Simulation summary

## Na2SrPbS4 [I-42m]
PBEsol results
volume: 25.5 Å³/atom

## Ca2SnO4 [Pbam, no. 55], -1% uniaxial strain along [001]
rigid-ion Morse (force field) results
volume: 13.1 Å³/atom
measured: unstrained Ca2SnO4 (Pbam): volume = 13.02 Å³/atom (diffraction)

## BiSbTe4 [C2/m, no. 12]
r2SCAN results
density of states within about 0.4 eV of the Fermi level: 0.571 states/eV per atom

## dwornikite (H2NiSO5)
HSE06 results
largest spin moment on one atom: 1.770 μB

## LaFeO3 [R-3c, no. 167], no spin
PBEsol results
volume: 10.8 Å³/atom
measured: LaFeO3 (Pnma): volume = 12.11 Å³/atom (diffraction)

## CdHgBe2Te4 [P3m1]
PET-OMat-S (machine-learned potential) results
volume: 29.3 Å³/atom

## Ge3SeTe2 [C2/m, no. 12]
r2SCAN results
volume: 25.1 Å³/atom

## wurtzite GaAs [P63mc], -2.4% biaxial strain in the (0001) plane
GFN1-xTB (tight binding) results
remark: without LO-TO splitting
top optical phonon: 235 cm-1
measured: GaAs (P63mc): highest zone-centre phonon = 267 cm⁻¹ (nanostructure, Raman scattering at room temperature)

## SrIn2Ta2O9 [I4/mmm, no. 139], at 4 GPa
r2SCAN results
calculated smallest direct gap: 1.247 eV

## ordered Mg0.25Cd0.25Zn0.5S [P3m1, no. 156]
PBE results
mean electron mass: 0.18 m_e

## FeTeSe [Pmn21, no. 31], -1% biaxial strain in the (001) plane
PBE results
energy relative to the unstrained cell: 3.277 meV/atom
mean in-plane stress, positive in tension: -2.699 GPa

## KLaSn2O6 [P4/mmm, no. 123], at 5 GPa
WC results
volume: 13.3 Å³/atom

## defect stannite ZnGa2Se4 [I-42m]
LDA results
hole mass (harmonic mean over directions): 0.241 m_e

## Al2GaP3 [Cm]
PBEsol results
energy of formation: -0.52 eV/atom

## RbPbI2Br [P4/mmm, no. 123], at 2 GPa
PET-OMAD-S (machine-learned potential) results
remark: without LO-TO splitting
top optical phonon: 141 cm-1

## 4H diamond (C) [P63/mmc]
GW (G₀W₀@PBEsol) results
calculated smallest direct gap: 7.013 eV
measured: C (diamond, Fd-3m): smallest direct gap = 7.35 eV

## Co2IrNiAs2 [P-62m, no. 189], +2% biaxial strain in the (0001) plane, other dimensions held
PBE results
net moment: 0.18 μB/atom

## NaYF4 [R-3m, no. 166]
PBEsol results
elastic constant C33: 65.01 GPa
elastic constant C44: 26.60 GPa
Poisson's ratio (Hill average): 0.250
longitudinal speed of sound in a polycrystal: 5.059 km/s
transverse speed of sound in a polycrystal: 2.920 km/s
elastic Debye temperature: 402.2 K

## Fe3Cu3Sb2 [P-4m2]
BLYP results
net moment: 0.80 μB/atom

## WCu2Al [Fm-3m, no. 225]
MACE-MPA-0 (machine-learned potential) results
shear modulus (Hill average): 44.68 GPa
Young's modulus (Hill average): 124.7 GPa
elastic constant C11: 216.7 GPa
elastic constant C12: 190.7 GPa
elastic constant C44: 95.30 GPa
Poisson's ratio (Hill average): 0.396

## ZrSi5C4Ge2 [Pmm2, no. 25]
PBEsol results
remark: doubtful: the average over energy may be far from the value at the Fermi level itself, and can even change the other way
density of states within about 0.4 eV of the Fermi level: 0.201 states/eV per atom

## NaDyPd6O8 [Pm-3]
PBEsol results
energy of formation: -1.19 eV/atom

## bcc Au
PBE results
volume: 18.3 Å³/atom
measured: Au (Fm-3m): volume = 16.96 Å³/atom (diffraction)

## WZrS2Te2 [P-6m2], on the lattice of WMoS2Te2
PBE+D3(BJ) results
density of states within about 0.2 eV of the Fermi level: 0.582 states/eV per atom

## spinel CoNi2S4 [Fd-3m], -2.4% biaxial strain in the (001) plane
PET-OMAD-S (machine-learned potential) results
energy relative to the unstrained cell: 15.35 meV/atom
mean in-plane stress, positive in tension: -6.884 GPa

## CdHgSSe [P3m1], +0.75% uniaxial strain along [11-20]
PBE results
energy relative to the unstrained cell: 0.157 meV/atom
uniaxial stress, positive in tension: 0.294 GPa

## Tl3SbTe3 [R3m], +2.25% shear strain between [0001] and [11-20]
PBEsol results
mean distance to the nearest neighbour: 3.012 Å

## Nb7WCN5 [Amm2]
SevenNet-l3i5 (machine-learned potential) results
lowest optical phonon at the zone centre (negative if imaginary): 74.74 cm⁻¹

## α-LiGaO2
rev-vdW-DF2 results
volume: 9.1 Å³/atom
measured: LiGaO2 (Pna21): volume = 10.75 Å³/atom (diffraction)

## γ-InSe [R3m, no. 160], -3% uniaxial strain along [0001]
LDA results
remark: without LO-TO splitting
top optical phonon: 228 cm-1
measured: unstrained InSe (γ (3R), R3m): highest zone-centre phonon = 225 cm⁻¹ (single crystal, A1 nonpolar mode, Raman scattering)

## Ta3NbO10 [Pm]
PBEsol results
shortest distance from O to its first shell of neighbours: 1.867 Å
longest distance from O to its first shell of neighbours: 2.203 Å

## β-quartz SiO2, +3% biaxial strain in the (0001) plane, other dimensions held
PBE results
calculated band gap: 5.17 eV
measured: unstrained SiO2 (phase not stated): band gap = 9.0 eV (indirect)